According to GGA-PBEsol, barium hydride (space group No. 225) (remark: without LO-TO splitting) has a highest phonon wavenumber at q = 0 (without LO–TO splitting) of 766 1/cm.
According to revPBE, ordered CdTe₀.₂₅Se₀.₂₅S₀.₅ (space group No. 8) has a computed direct band gap of 0.507 eV.
According to GGA-PBEsol, ordered Na₀.₅Li₀.₅Mn₂S₄ (space group No. 216) (remark: doubtful) has a density of states N(E) averaged over approximately E_F ± 0.4 eV of 0.491 states/eV per atom and an electron spin polarization in an energy window around E_F of -84.68 %.
At the HSE06@PBE level, tantalum pentoxide (space group No. 25) shows a computed E_gap of 3.8 eV. Experiment gives Ta2O5 (phase not stated) a band gap of 4.0 eV.
According to GGA-PBE, ordered Hf₀.₅Ti₀.₅O₂ (space group No. 18) has a ΔE_f of -3.3 eV per atom. Experimentally, HfTiO4 (orthorhombic alpha-PbO2 type, disordered, Pbcn) has a formation enthalpy of -2034 kJ/mol (powder, 298 K, oxide-melt solution calorimetry with tabulated oxide enthalpies).
According to PBE+U, Ag1 F6 Mn1 Na1 (space group No. 102) has a volume of 15 Å3/atom.
At the PET-OMAD-S (machine-learned potential) level, orthorhombic tridymite (SiO2) (space group C2221) (+1% biaxial strain in the (001) plane) shows a lowest optical phonon frequency at Γ (imaginary shown as negative) of 42.95 1/cm.
According to PET-MAD-S 1.6 (machine-learned potential), Cs2 F3 H3 Pt1 (space group No. 42) has a ΔE_f of -1.5 eV per atom.